Computed values

PBEsol0 predicts that C$_{20}$H$_{17}$ClN$_2$O$_4$ (space group No. 1) (at 8 GPa) has a calculated E$_{gap}$ of 4.57 eV. rVV10 predicts that C$_{10}$H$_{12}$P$_2$O$_4$ (space group No. 2) has a calculated minimum direct band gap of 3.511 eV. HSE predicts that Si1 Sn1 Zr3 (space group No. 65) has a calculated E$_{gap}$ of 0.00 eV. Measurements on Ge1 Mg1 N2 (Pna21) find a density of 4.41 g/cm³ (X-ray density, X-ray powder diffraction). r²SCAN predicts that Ge1 Mg1 N2 (space group No. 8) has a cell parameter a of 10.55 Å, a lattice constant b of 3.150 Å, a unit-cell edge length c of 5.733 Å, a density of 4.404 g/cc, an average nearest-neighbor distance ⟨d$_{NN}$⟩ of 1.888 Å and a lattice parameter β (conventional cell) of 98.59 degrees. r²SCAN predicts that Bi1 Ge4 Nb4 Sb3 (space group No. 107) has a ΔH$_f$ of -0.31 eV atom⁻¹. GGA-PBEsol gives Cu3 Ta1 (space group No. 59) (remark: doubtful) a 193 nm extinction coefficient of 2.192. HSE predicts that Ge1 Hf4 Si2 Zn1 (space group No. 187) has a lowest zone-centre optic mode frequency (negative when imaginary) of 57.02 cm⁻¹. rev-vdW-DF2 predicts that Bi2 Se5 (space group No. 12) has an average of the 3 shortest interatomic distances from the Bi site of 2.715 Å. TM predicts that Cu (space group Im-3m) (at 2 GPa) has an average DOS within approximately ±0.2 eV of the Fermi level of 0.307 states/eV per atom and an average v$_F$ of 10.80 10⁵ m/s. r²SCAN gives Ag2 Ce1 N2 (space group No. 164) an average DOS within approximately ±0.2 eV of the Fermi level of 0.120 states/eV per atom. In the lab, F5 I1 (C2/c) at ambient pressure shows a volume of 15.91 Å³/atom (diffraction). PET-OMAD-S+D3(BJ) (machine-learned potential) predicts that F5 I1 (space group No. 36) (at 1 GPa) has a volume per atom of 15.5 Å³ per atom. PET-OMAD-S+D3(BJ) (machine-learned potential) gives As2 B5 P1 Sb2 (space group No. 119) (remark: without LO-TO splitting) a maximum zone-center phonon frequency (no LO-TO splitting) of 718 cm⁻¹. r²SCAN predicts that Mo1 Ta1 (space group No. 12) has a volume per atom of 16.7 Å³ per atom. In experiments on C24H16 (P21), the optical gap is 2.21 eV (film, UV-vis absorption onset). HISS predicts that C$_{24}$H$_{16}$ (space group No. 4) (at 2 GPa) has a calculated E$_{gap}$ of 1.38 eV. GFN1-xTB (tight binding) gives Pb5 Se6 Sn1 (space group No. 164) a volume per atom of 25.3 Å³ per atom. r²SCAN gives Ag2 Cu2 In1 Mg1 Sc2 (space group No. 115) (remark: doubtful: the k-mesh, or the interpolation on it, may be too coarse) a cell parameter a of 4.606 Å and a unit-cell edge length c of 6.637 Å. AM05 predicts that Ni3AgIn4 (space group P4/mmm) (P4/mmm order with 33% unlike pairs) has an average DOS within approximately ±0.4 eV of the Fermi level of 0.432 states/eV per atom and a ΔE relative to the Im$\bar{3}$m configuration of -31.97 meV/atom. LDA predicts that C8 Si5 Ti3 (space group No. 156) has an average DOS within approximately ±0.4 eV of the Fermi level of 0.463 states/eV per atom and a largest on-site spin moment of 0.000 μB. LDA gives Nb1 Se3 Te3 Zr2 (space group No. 156) an average DOS within approximately ±0.2 eV of the Fermi level of 0.496 states/eV per atom. When unstrained ZnS (phase not stated) is measured, the hole mass is 0.58 m_e. GGA-PBEsol predicts that 15R-ZnS (+1.5% biaxial strain in the (0001) plane) has an orientationally averaged effective hole mass (harmonic average) of 0.386 m₀, an energy difference ΔE with respect to the unstrained lattice of 3.859 meV/atom and a mean in-plane normal stress in the tension-positive convention of 2.252 GPa. GFN1-xTB (tight binding) predicts that Ga5P2As2Sb (space group R3m) has a lowest zone-centre optic mode frequency (negative when imaginary) of 27.10 cm⁻¹. PET-OMat-S+D3(BJ) (machine-learned potential) gives Ga1 In7 S4 Se4 (space group No. 156) (+1.5% uniaxial strain along [0001], other dimensions held) an energy difference ΔE with respect to the unstrained lattice of 0.691 meV/atom and an applied uniaxial stress (σ > 0 for tension) of 0.515 GPa. HSE predicts that Hg2 Mg3 Se5 (space group No. 119) (+0.75% biaxial strain in the (001) plane) has a cell parameter a of 4.318 Å, a unit-cell edge length c of 29.68 Å, a density of 5.216 g/cc, an average nearest-neighbor distance ⟨d$_{NN}$⟩ of 2.610 Å, a shortest bond length from Se to its first coordination sphere of 2.580 Å and a distance from Se to its farthest first-shell neighbor of 2.673 Å. r2SCAN+SOC gives hexagonal Ta$_2$N (space group No. 162) (-2.4% uniaxial strain along [1-100]) an average DOS within approximately ±0.2 eV of the Fermi level of 0.339 states/eV per atom and an applied uniaxial stress (σ > 0 for tension) of -8.841 GPa.